Simulation summary

compound & symmetry & case & lab value & theory & remark & ω$_{max}$(Γ) [1/cm] \\
\hline
orthorhombic CsNiH & Cmcm, No. 63 & on the lattice of FrNiH & - & PBEsol & without LO-TO splitting & 1475 \\
NaLiTa2S4 & P-3m1 & -1% biaxial strain in the (0001) plane & - & PET-OMAD-S (machine-learned potential) & without LO-TO splitting & 379 \\
Rb2ScInBr6 & R-3 & - & - & optPBE-vdW & without LO-TO splitting & 214 \\
rhombohedral Ta$_{2}$BeCo$_{3}$ & R-3m, No. 166 & on the lattice of Ta2BeNb3 & - & HSE06 & without LO-TO splitting & 367 \\
monoclinic ordered InP$_{0.4}$As$_{0.6}$ & Cm, No. 8 & at 1.5 GPa & - & PBEsol & without LO-TO splitting & 324 \\
orthorhombic Sc$_{2}$ZrAgCu$_{2}$Al$_{3}$ & Amm2, No. 38 & - & - & PBEsol & without LO-TO splitting & 325 \\
orthorhombic HfTa$_{2}$AlC$_{4}$ & Pmmm, No. 47 & - & - & PET-OMAD-S (machine-learned potential) & without LO-TO splitting & 734 \\
zinc-blende cadmium(II) selenide & - & -1% biaxial strain in the (110) plane & unstrained CdSe (zincblende, F-43m): zone-centre TO phonon 169 cm⁻¹ (300 K) & LDA & without LO-TO splitting & 180 \\
trigonal Ga$_{2}$AlNAs$_{2}$ & P3m1, No. 156 & on the lattice of In2AlNAs2 & - & PET-OMAD-S (machine-learned potential) & without LO-TO splitting & 491 \\
rhombohedral CoAlO$_{3}$ & R-3, No. 148 & on the lattice of TiAlO3 & - & r²SCAN & without LO-TO splitting & 635 \\
orthorhombic Sr$_{3}$Ga$_{2}$SnSi & Imm2, No. 44 & +2.25% shear strain between [001] and [100] & - & r²SCAN & without LO-TO splitting & 270 \\
tetragonal Zr$_{2}$Ag$_{3}$ & P4/nmm, No. 129 & +2% biaxial strain in the (100) plane, other dimensions held & - & PET-MAD-S 1.6 (machine-learned potential) & without LO-TO splitting & 189 \\
trigonal MoWSe$_{3}$Te & P3m1, No. 156 & - & - & rVV10 & without LO-TO splitting & 307 \\
Pb4SnSe5 & C2/m & - & Pb0.8Sn0.2Se (alloy, Fm-3m): highest zone-centre phonon 49 cm⁻¹ (film, 300 K, infrared reflectance) & PET-MAD-S 1.6 (machine-learned potential) & without LO-TO splitting & 131 \\
Sc3N2 & R-3m & - & - & HSE06 & without LO-TO splitting & 538 \\
Ga2TeS & R3m & - & - & PET-MAD-S 1.6 (machine-learned potential) & doubtful: it relaxed to a cell whose proportions differ from the given one's by over 8%; without LO-TO splitting & 236 \\
tetragonal lead(II) titanate & P4mm, No. 99 & +1% uniaxial strain along [100] & unstrained PbTiO3 (tetragonal, P4mm): highest zone-centre phonon 794 cm⁻¹ (single crystal, A1(LO3) mode, Raman) & r²SCAN & without LO-TO splitting & 733 \\
rhombohedral Pb$_{3}$Sb$_{2}$S$_{4}$Te$_{2}$ & R-3m, No. 166 & - & - & LDA & without LO-TO splitting & 237 \\
hexagonal Ca$_{3}$PtAl$_{3}$Sn$_{2}$ & P-62m, No. 189 & - & - & PET-OMAD-S (machine-learned potential) & without LO-TO splitting & 333 \\
trigonal MgZn$_{2}$S$_{3}$ & P3m1, No. 156 & at 1 GPa & - & PBEsol & without LO-TO splitting & 387 \\
hexagonal KCsS & P6$_{3}$/mmc, No. 194 & - & - & MACE-MPA-0 (machine-learned potential) & without LO-TO splitting & 153 \\
orthorhombic Na$_{2}$AgCl$_{3}$ & Immm, No. 71 & +2% biaxial strain in the (001) plane, other dimensions held & - & PBEsol+D3(BJ) & without LO-TO splitting & 206 \\
tetragonal CaZn$_{2}$In & P4/mmm, No. 123 & - & - & HSE06 & without LO-TO splitting & 206 \\
tetragonal Na$_{2}$GaAlO$_{4}$ & I-4, No. 82 & - & - & PBEsol & without LO-TO splitting & 750 \\
cubic Fe$_{3}$Al (triiron aluminide) & Fm-3m, No. 225 & +3.6% biaxial strain in the (111) plane, other dimensions held & - & MEAM (force field) & without LO-TO splitting & 334 \\
hexagonal K$_{4}$Na$_{2}$AsP & P-6m2, No. 187 & - & - & r²SCAN & without LO-TO splitting & 173 \\
monoclinic PS$_{2}$ & C2/m, No. 12 & - & - & PET-OMat-S+D3(BJ) (machine-learned potential) & without LO-TO splitting & 513 \\
tetragonal Ti$_{2}$IrAg & P4/mmm, No. 123 & on the lattice of Sc2IrAg & - & PBEsol & without LO-TO splitting & 234 \\
CdHfF6 & Fm-3m & - & - & PBEsol & without LO-TO splitting & 646 \\
MgCdZn3Se5 & Imm2 & - & - & r²SCAN & without LO-TO splitting & 330 \\
Al7NP3As3 & R3m & - & - & PBEsol & without LO-TO splitting & 688 \\
tetragonal Cu$_{5}$InF$_{8}$ & I-4, No. 82 & - & - & SevenNet-0 (machine-learned potential) & without LO-TO splitting & 443 \\